Simulation summary

Task: estimate the LDA result for V_Sc^{0} (11-fold site) in Sn2Sc6Ge [P31m] (calculated in a cell of 27 atoms).
Answer: DOS near E_F (about ±0.4 eV) 1.351 states/eV per atom

Task: estimate the HSE06 result for Sb substituting for Te (site 5 of 6) in MgZn5Te6 [P3m1] (1 in 18) (remark: doubtful).
Answer: theoretical largest gap near E_F 1.903 eV, total magnetization of the cell 0.000 Bohr magnetons and maximum site-projected spin moment 0.000 Bohr magnetons

Q: What does HSE06 give for CuYMgP2(11-20) [P3m1] (thickness t = 8.0 Å)?
A: The electron affinity is 2.92 eV.

Task: estimate the r2SCAN result for Al2PdFe(110) [P4/mmm] (thickness t = 4.1 Å) (remark: doubtful: it includes the strain energy of another functional's geometry).
Answer: E_surf 1.55 J/m^2

Q: What does r2SCAN give for Os2PO5 [I41/amd]?
A: The average volume per atom is 11.7 Å^3/atom.

Task: estimate the r2SCAN result for NbTlNa2O4(100) [I-42m] (thickness t = 11.8 Å).
Answer: electron affinity 3.26 eV

Q: What does r2SCAN+rVV10 give for Zr2S3Se [C2/m]?
A: The formation enthalpy is -1.79 eV atom⁻¹.

Task: estimate the SevenNet-l3i5 (machine-learned potential) result for Ta5Ti2 [I4/mmm].
Answer: bulk modulus B 146 GPa

Task: estimate the PBEsol result for TaV3O10 [P1] (remark: doubtful).
Answer: electron band mass 3.15 m0

Q: What does rVV10 give for ZrCl2 [Fmm2]?
A: The average volume per atom is 22.1 Å^3/atom.
Experimentally, ZrCl2 (R3m) has a volume of 21.33 Å³/atom (diffraction).

Q: What does r2SCAN give for Ir_Zn^{0} (site 2 of 2) in Zn2IrTa [I-4m2] (32 atoms per supercell, pure elements as reference)?
A: The formation enthalpy is -0.42 eV.

Q: What does r2SCAN give for FeMn3BC3 [Pm]?
A: The net spin moment is 1.15 μ_B/atom.

Task: estimate the HSE06 result for Rb2ZrBr6 [Fm-3m].
Answer: theoretical E_gap 3.94 eV

Task: estimate the r2SCAN+D3(BJ) result for TiHf2Te6 [C2/m].
Answer: DOS near E_F (about ±0.2 eV) 0.266 states/eV per atom

Task: estimate the PBEsol result for ZnCdBa2O2S2(11-20) [P3m1] (thickness t = 6.1 Å).
Answer: electron affinity 2.36 eV

Task: estimate the HSE06 result for Ir5Cr(010) [Cmmm] (thickness t = 5.7 Å).
Answer: DOS near E_F (about ±0.2 eV) 0.678 states/eV per atom, spin polarization near the Fermi level 22.58 % and maximum site-projected spin moment 2.789 Bohr magnetons